Ga4SnSb2Te (I-42m) / r2SCAN+rVV10 / volume: 28.9 Å³ per atom
Fe5Co6Al (Immm) / DFT (r2SCAN) / volume: 11.4 Å³ per atom
GeV2F12 (R-3) / r2SCAN+U+rVV10 / volume: 11.9 Å³ per atom
Ag12Hg5PdGe6S24 (P1) / r2SCANh / volume: 22.8 Å³ per atom
Cu5Sn2S7 (C2) / DFT (r2SCAN) / volume: 19.5 Å³ per atom; vs lab value: volume = 19.59 Å³/atom (293 K, diffraction)
stannite Ag2CdGeSe4 / HSEsol / volume: 25.6 Å³ per atom
Sr4V3O10 (I4/mmm) / DFT (r2SCAN) / volume: 12.1 Å³ per atom
BaSc4Ir3Cu (P4/nmm) / DFT (r2SCAN) / volume: 21.1 Å³ per atom